Computed values

| Crystal | Symmetry | Theory | Remark | E_form [eV atom⁻¹] | observed |
|---|---|---|---|---|---|
| TiPdSi₂ | P2₁/m, No. 11 | DFT-LDA | doubtful: it includes the strain energy of another functional's geometry | -0.5 | - |
| HfSnS3Se | Cm | PBE+D3(BJ) | - | -1.0 | - |
| tetragonal strontium hafnium oxide | I4/mcm, No. 140 | WC | doubtful: it includes the strain energy of another functional's geometry | -3.4 | SrHfO3 (Pnma): formation enthalpy -1784 kJ/mol, or -3.697 eV/atom (298 K, Kubaschewski's thermochemical tables) |
| ordered Hg₀.₂Zn₀.₈Se₀.₆Te₀.₄ | R3m, No. 160 | DFT (r2SCAN) | - | -0.6 | - |